VRh7 in Fm-3m by r²SCAN+rVV10 -> volume 13.5 A^3/atom
As2Sb2S3Se3 in R3m by rVV10 (remark: without LO-TO splitting) -> maximum zone-center phonon frequency (no LO-TO splitting) 271 cm^-1
LiAg2NbSe2S2 in P2 by DFT (LDA) (remark: doubtful) -> CBM effective mass 1.03 m_e
BaCa4Zn in P4/mmm by DFT-PBEsol -> computed band gap 0.00 eV
CsAuTeSe2 in C2/c by DFT-PBEsol -> E_form -0.46 eV atom⁻¹
SnHfF6 in Fm-3m by TASK -> CBM effective mass 1.09 m_e
Ta2WMo in P4/mmm by rMS-RPBEl -> E_form -0.14 eV atom⁻¹
Sc2ZnGeO6 in R3, +5.4% shear, axes [11-20] and [1-100] by DD-PBE0 -> computed direct gap Eg,dir 5.797 eV
gallium antimonide (GaSb) in Pa-3 by DFT-r2SCAN -> E_form -0.11 eV atom⁻¹; vs observed: GaSb (F-43m): formation enthalpy -41.9 kJ/mol
SnPb5Si2 in I-4 by DFT-HSE06 (remark: doubtful: it includes the strain energy of another functional's geometry) -> E_form 0.33 eV atom⁻¹
PbCd2ZnSe4 in Pm by DFT-r2SCAN (remark: without LO-TO splitting) -> maximum zone-center phonon frequency (no LO-TO splitting) 213 cm^-1
Cd5Be3Se4Te4 in R3m by MACE-MPA-0 (machine-learned potential) -> G_VRH 14.25 GPa, modulus of elasticity (Hill average) 38.76 GPa, elastic stiffness constant C11 61.64 GPa, elastic stiffness constant C12 35.84 GPa, elastic stiffness constant C13 31.62 GPa, elastic stiffness constant C33 101.1 GPa
SrAgAsO4 in Cmcm by DFT (LDA) -> harmonic average of the effective mass of holes over crystal directions 1.447 m_e
Na3Ag2F4Br in Cm by DFT-r2SCAN (remark: doubtful) -> harmonic average of the effective mass of holes over crystal directions 2.619 m_e
Co2AlGe2 in P-3m1, (0001) plane strained biaxially by +2%, remaining dimensions unchanged by WC -> DOS within ~0.2 eV of EF 0.375 states/eV per atom
wurtzite cadmium selenide in P63mc, (11-20) biaxial strain, ε = -0.5% by PBEsol+D3(BJ) -> volume 27.0 A^3/atom; vs observed: unstrained CdSe (P63mc): volume 28.05 Å³/atom (diffraction)